Calculated properties

1. Li2 Rb2 Te4 Zr1 (C2), neutral Va_Li (site 2 of 2), 36-atom cell: HSE (remark: doubtful: the moment doesn't fit the electron count, so bands are partly filled on this k-mesh) computed max. energy gap near EF 2.149 eV, computed HOMO-LUMO energy gap ΔEHL 0.000 eV, total spin moment per cell 0.504 μ_B, maximum local spin moment 0.072 μ_B
2. Hg2 Se1 Te1 (Pmn2_1): HSE12s computed bandgap 0.00 eV
3. As3 Au1 Ni4 Y2 (P-4m2), neutral Va_Y, 30-atom cell: r²SCAN DOS near EF (about ±0.4 eV) 0.595 states/eV per atom
4. MgCdZn4Te6 (Pmm2), neutral Te vacancy (site 5 of 6), 24-atom cell, from the pure elements: WC (remark: doubtful: it includes the strain energy of another functional's geometry) formation energy 3.23 eV
5. Hg2 Te5 Zn3 (I-4m2): PET-OMAD-S+D3(BJ) (machine-learned potential) formation energy -0.20 eV/atom
6. AlB2-type BaGa2, neutral Va_Ba, 24-atom cell, Ba-rich: r2SCAN+SOC formation energy 3.29 eV
7. Bi1 O6 Pb2 Ru1 (P2_1/c), (001) slab, 4.2 Å film: r²SCAN (remark: not the ground state) specific surface energy 0.82 J/m^2
8. Bi1 O3 Sc1 (Pnma), (100) slab, 11.7 Å film: r²SCAN specific surface energy 0.96 J/m^2
9. CrTiWN3 (P3m1): DFT-LDA DOS near EF (about ±0.4 eV) 0.514 states/eV per atom
10. Ca1 O6 S2 (R3): OFR2 computed Eg^dir 5.974 eV
11. Al5 Co1 Cu3 Ni1 (P4mm), (110) slab, 8.2 Å film: r²SCAN average distance from each atom to its closest neighbor 2.479 Å, extent of the slab's atomic coordinates along the surface normal 6.382 Å, shortest interatomic distance 2.375 Å
12. Cu4 Ni4 Rh1 (I4/mmm), (001) slab, 7.0 Å film: r²SCAN (remark: doubtful: it includes the strain energy of another functional's geometry) specific surface energy 2.09 J/m^2
13. BaMg8Al4 (I4/mmm): r²SCAN DOS near EF (about ±0.4 eV) 0.361 states/eV per atom
14. As1 O12 Sb3 Zn6 (Pc): r²SCAN polycrystalline transverse sound velocity 1.900 km/s, Debye temperature from elastic wave velocities 248.7 K
15. Cu3 Ir1 (P6_3/mmc), neutral Va_Ir, 24-atom cell: r²SCAN DOS near EF (about ±0.4 eV) 0.791 states/eV per atom
16. germanium nitride, (0001)-oriented film, about 8 Å thick, with As for the outermost N: HSEsol EA 4.41 eV
17. HHgOF (P212121): r2SCAN+D3(BJ) unit-cell parameter a 4.927 Å, unit-cell edge length b 5.904 Å, c lattice constant 6.904 Å; vs expt.: a = 4.963, b = 5.92, c = 6.857 Å (diffraction, on the paper's own axes)
18. La2Pd3AgGe4 (P-4m2), neutral Pd vacancy (4-fold site), 30-atom cell, from the pure elements: PET-MAD-S 1.6 (machine-learned potential) formation energy 1.80 eV
19. Bi2 S1 Sb2 Te5 (Cm), two-dimensional (2D) nanosheet, 1 layer: DFT-LDA valence band maximum below the vacuum level 5.23 eV
20. C2 Ge6 Si7 Sn1 (Imm2), neutral Si_Ge (site 1 of 3), 32-atom cell, from the pure elements: HSE (remark: doubtful: it includes the strain energy of another functional's geometry) formation energy -0.12 eV
21. YRhPtSi2 (Cmme), Lu substituting for Y, 1 in 6: PET-OMAD-S (machine-learned potential) ΔE_sub 0.54 eV
22. Ag1 Si1 Y1 (Pnma), (100) slab, 14.1 Å film: GGA-PBEsol DOS near EF (about ±0.2 eV) 0.388 states/eV per atom
23. Co1 Ir2 V1 (P4/mmm), Ti_V, 1 in 8: r²SCAN DOS near EF (about ±0.4 eV) 0.600 states/eV per atom
24. In1 Ir1 O8 Sc2 (Cmmm), neutral In_Sc, 24-atom cell, from the pure elements: MS-PBEl (remark: doubtful: it includes the strain energy of another functional's geometry) formation energy 5.37 eV
25. Rb2ZrCl4Br2 (I4/m), (101) surface, 11.9 Å film: HSE average distance from each atom to its closest neighbor 2.726 Å, extent of the slab's atomic coordinates along the surface normal 9.574 Å, shortest interatomic distance 2.449 Å
26. Rh1 Sn1 Y2 (P2_1/m), (100) slab, 17.4 Å film: HSE DOS near EF (about ±0.2 eV) 0.513 states/eV per atom
27. CaCuAl (I4/mmm): optB86b-vdW DOS near EF (about ±0.2 eV) 0.364 states/eV per atom
28. Fe7Ni3 (C2/m), (100) surface, 18.8 Å film: HSE net spin moment 2.28 μB per atom
29. Mg3La4Ge (P4/mmm), (110) surface, 5.6 Å film: r2SCAN+SOC work function Φ 3.36 eV
30. SrCuBi (R3m), (11-20) surface, 6.9 Å film: PET-OMat-S (machine-learned potential) specific surface energy 0.59 J/m^2
31. Au4 Cu3 (I4/mmm), (100) slab, 5.8 Å film: HSE work function Φ 4.70 eV
32. yttrium disilicide (P6/mmm), Be_Si, 1 in 16: r²SCAN DOS near EF (about ±0.4 eV) 0.485 states/eV per atom